CuNpSe2 (P21/c) was studied in hybrid DFT (HSE06), where its theoretical minimum direct energy gap equals 1.28 eV and its theoretical band gap in the presence of spin-orbit coupling equals 1.11 eV.

chalcopyrite InGaP₂ (I4̄2d) was studied in hybrid DFT (HSE06), where its theoretical minimum direct energy gap equals 1.96 eV, its theoretical band gap in the presence of spin-orbit coupling equals 1.93 eV, its density ρ equals 4.48 g/cc and its ΔE vs. competing phases equals 12 meV/atom. In experiments on Ga0.5In0.5P (alloy, F-43m), the band gap is 1.85 eV (direct) and the band gap is 1.98 eV.

Within hybrid DFT (HSE06), Mg3HgTe4 (P-43m) is found to have a theoretical minimum direct energy gap of 1.99 eV and a theoretical band gap in the presence of spin-orbit coupling of 1.70 eV.

Within hybrid DFT (HSE06), AcAgOS (P4/nmm) is found to have a theoretical minimum direct energy gap of 2.19 eV and a theoretical band gap in the presence of spin-orbit coupling of 2.12 eV.

Within hybrid DFT (HSE06), tetragonal Be₂TeSe (I4̄2d) is found to have a theoretical minimum direct energy gap of 2.93 eV, a density ρ of 4.77 g/cc and a ΔE vs. competing phases of 27 meV/atom.

Within hybrid DFT (HSE06), 24R-SiC is found to have a theoretical minimum direct energy gap of 3.81 eV. In experiments on SiC (3C, F-43m), the smallest direct gap is 5.8 eV (X5v-X1c critical point transition, assigned with band calculation, reflectivity).

Within hybrid DFT (HSE06), rhombohedral Na₄ZnP₂ (R3̄m) is found to have a theoretical minimum direct energy gap of 1.76 eV.

orthorhombic Sr₂PbO₄ (Pbam) was studied in hybrid DFT (HSE06), where its theoretical minimum direct energy gap equals 2.83 eV. In the lab, Sr2PbO4 (Pbam) shows an optical gap of 1.75 eV (roughly, at room temperature, by diffuse reflectance, on a powder).

InAlO3 (P63/mmc) was studied in hybrid DFT (HSE06), where its theoretical minimum direct energy gap equals 4.39 eV.

Within DFT (r2SCAN), Ni2TiO4 (Fd-3m) is found to have a theoretical minimum direct energy gap of 2.36 eV.

Within hybrid DFT (HSE06), orthorhombic MgBe₂Se₃ (Cmc2₁) is found to have a theoretical minimum direct energy gap of 4.47 eV.

Within hybrid DFT (HSE06), cubic Ba₂AuBi (Fm3̄m) is found to have a theoretical minimum direct energy gap of 1.16 eV.

Within HSE06+D3, orthorhombic Li₃BS₃ (Pnma) is found to have a theoretical minimum direct energy gap of 4.06 eV, a density ρ of 1.82 g/cc and a ΔE vs. competing phases of 52 meV/atom.

PbFCl-type LaSF was studied in hybrid DFT (HSE06), where its theoretical minimum direct energy gap equals 2.39 eV and its theoretical band gap in the presence of spin-orbit coupling equals 2.32 eV. As measured, it has an optical gap of 2.8 eV (at an unstated temperature) and an optical gap of 3.0 eV (tetragonal, PbFCl type, diffuse reflectance).

Within hybrid DFT (HSE06), monoclinic SnO(SeO₄) (C2/c) is found to have a theoretical minimum direct energy gap of 3.78 eV.

Within HSEsol, rhombohedral InSbTe₃ (R3m) is found to have a theoretical minimum direct energy gap of 1.24 eV, a theoretical band gap in the presence of spin-orbit coupling of 0.56 eV, a density ρ of 6.01 g/cc and a ΔE vs. competing phases of 43 meV/atom.

orthorhombic AgInSnS₄ (Imma) was studied in hybrid DFT (HSE06), where its theoretical minimum direct energy gap equals 1.58 eV.

Within hybrid DFT (HSE06), monoclinic Mg₈V₅O₁₆ (C2/m) is found to have a theoretical minimum direct energy gap of 1.08 eV.

Within hybrid DFT (HSE06), trigonal Pb₃Zn₃(TeO₆)(PO₄)₂ (P321) is found to have a theoretical minimum direct energy gap of 4.90 eV, a theoretical band gap in the presence of spin-orbit coupling of 4.46 eV, a density ρ of 6.35 g/cc and a ΔE vs. competing phases of -28 meV/atom. In the lab, Pb3Zn3(TeO6)(PO4)2 (P321) shows a band gap of 4.9 eV (trigonal) and a density of 6.469 g/cm³ (trigonal, X-ray density, X-ray diffraction).

Within hybrid DFT (HSE06), CrTaO4 (I41md) is found to have a theoretical minimum direct energy gap of 4.04 eV and a theoretical band gap in the presence of spin-orbit coupling of 4.00 eV. Measurements on CrTaO4 (alloy, P42/mnm) find a band gap of 2.82 eV (UV-vis diffuse reflectance).

orthorhombic Sr₂Al₂O₅ (Ima2) was studied in hybrid DFT (HSE06), where its theoretical minimum direct energy gap equals 4.56 eV and its theoretical band gap in the presence of spin-orbit coupling equals 4.56 eV.

Zn2SnSiP4 (I-4) was studied in hybrid DFT (HSE06), where its theoretical minimum direct energy gap equals 2.20 eV, its theoretical band gap in the presence of spin-orbit coupling equals 2.00 eV, its density ρ equals 3.99 g/cc and its ΔE vs. competing phases equals 8 meV/atom.

Within hybrid DFT (HSE06), KSmS2 (R-3m) (remark: 4f levels left out) is found to have a theoretical minimum direct energy gap of 3.75 eV.

trigonal AlSiO₃ (P3̄1m) was studied in hybrid DFT (HSE06), where its theoretical minimum direct energy gap equals 5.49 eV.